Simulation summary

formula, symmetry, system, measured, theory, remark, result
HgSe, "Pnma, #62", -, "HgSe (F-43m): highest zone-centre phonon = 133 cm⁻¹ (90 K, Raman scattering)", r2SCAN+D3(BJ), without LO-TO splitting, top optical phonon 197 cm-1
Zn4CdS5, "R3m, #160", +1.8% shear strain between [0001] and [11-20], "Zn4CdS5 (alloy, F-43m): band gap = 3.25 eV (film, 190 nm, optical absorption)", DFT (LDA), -, calculated band gap 1.29 eV
SrCaAg2P2, P-3m1, -, -, DFT-PBEsol, -, energy of formation -0.79 eV/atom
CuAuRb2Se2, "C2/m, #12", -, -, TASK, doubtful, hole mass (harmonic mean over directions) 0.532 m_e
ZnNiPtTi, "I-4m2, #119", -, -, DFT-PBEsol, -, energy of formation -0.65 eV/atom
Rh3ScB2, "P6/mmm, #191", +1.5% shear strain between [0001] and [1-100], -, MS-PBEl, -, density of states within about 0.2 eV of the Fermi level 0.405 states/eV per atom; energy relative to the unstrained cell 1.051 meV/atom; shear stress 1.795 GPa
ZrCs2Br3Cl3, "P1, #1", -, -, rMGGAC, doubtful, hole mass (harmonic mean over directions) 2.188 m_e
BiGa2Rh4Nb4Sb, "I-4, #82", -, -, MACE-MPA-0 (machine-learned potential), -, volume 19.4 Å³/atom
PdTaSi, "Pnma, #62", -, -, DFT-PBEsol, -, density 11.84 g/cm³; mean distance to the nearest neighbour 2.484 Å; lattice constant a 6.398 Å; lattice constant b 3.730 Å; lattice constant c 7.418 Å; mean distance from the Ta site to its 15 nearest neighbours 2.952 Å
Ba2Zn2OSe2F2, I4/mmm, -, -, hybrid DFT (HSE06), -, calculated band gap 2.82 eV
CoRuHf4, "I422, #97", -, -, HSE03, -, lowest optical phonon at the zone centre (negative if imaginary) 63.34 cm⁻¹
AlIn3As2Sb2, "P3m1, #156", -, -, DFT (r2SCAN), without LO-TO splitting, top optical phonon 337 cm-1
AlSc2Y3N6, "Cmmm, #65", -, -, DFT (r2SCAN), -, hole mass (harmonic mean over directions) 0.413 m_e
Mg4Hg3Se7, "R3, #146", -, -, PET-OMat-S (machine-learned potential), -, volume 28.5 Å³/atom
CuKCl2, "R-3m, #166", -, -, optB88-vdW, -, volume 34.9 Å³/atom
paramontroseite VO2, -, -, -, optB86b-vdW+SOC, -, "density of states within about 0.4 eV of the Fermi level 0.531 states/eV per atom; largest spin moment on one atom 1.022 μB; largest orbital moment on one atom, in size 0.025 μB"
Pd2NiSn4, R-3m, -, -, HSE12s+SOC, -, density of states within about 0.2 eV of the Fermi level 0.298 states/eV per atom
Mg2Ti3, "R-3m, #166", -, -, PBEsol+DMFT, -, calculated band gap 0.00 eV
GaHg2LiTe4, "I-42m, #121", -, -, MACE-MPA-0 (machine-learned potential), -, energy of formation -0.41 eV/atom
Zn4RhSc, "F-43m, #216", +1.2% uniaxial strain along [001], -, DFT (r2SCAN), -, lowest optical phonon at the zone centre (negative if imaginary) 96.61 cm⁻¹
GeSi2, "I41/amd, #141", +2.4% biaxial strain in the (001) plane, -, DFT (LDA), -, volume 21.1 Å³/atom
CaPdZnGe, R3m, -, -, hybrid DFT (HSE06), doubtful: it includes the strain energy of another functional's geometry, energy of formation -0.58 eV/atom
HgCaSrF6, "Imm2, #44", -, -, DFT (r2SCAN), -, lowest optical phonon at the zone centre (negative if imaginary) 83.56 cm⁻¹; mean electronic relative permittivity 2.510; long-wavelength refractive index (mean over directions) 1.584
Pd3SeS5, "P3m1, #156", -, -, SG4, -, calculated band gap 0.00 eV
IrRh2Si2, C2/m, -, -, DFT-PBEsol, -, volume 13.8 Å³/atom
chalcopyrite ZnSiN2, -, at 5 GPa, -, evGW0@PBEsol, -, calculated band gap 4.79 eV
NiPtCo2Cu2, "P4/mmm, #123", -1% biaxial strain in the (001) plane, -, DFT-PBEsol, without LO-TO splitting, top optical phonon 282 cm-1
Mo2CaO4, "I41/amd, #141", -, -, DFT-PBEsol, without LO-TO splitting, top optical phonon 590 cm-1
double perovskite TaScBa2O6, "Fm-3m, #225", -, -, DFT (r2SCAN), -, volume 14.0 Å³/atom
Ca4PCl5, C2/m, -, -, SCAN+rVV10, -, calculated smallest direct gap 2.273 eV
AlAgCo2, "P3m1, #156", -1% uniaxial strain along [1-100], -, hybrid DFT (HSE06), -, "density of states within about 0.2 eV of the Fermi level 0.189 states/eV per atom; spin polarisation near the Fermi level -8.82 %; largest spin moment on one atom 2.336 μB; energy relative to the unstrained cell 0.557 meV/atom; uniaxial stress, positive in tension -1.308 GPa"
BaPbCl4, P4/mmm, -, -, DFT (r2SCAN), -, energy of formation -2.16 eV/atom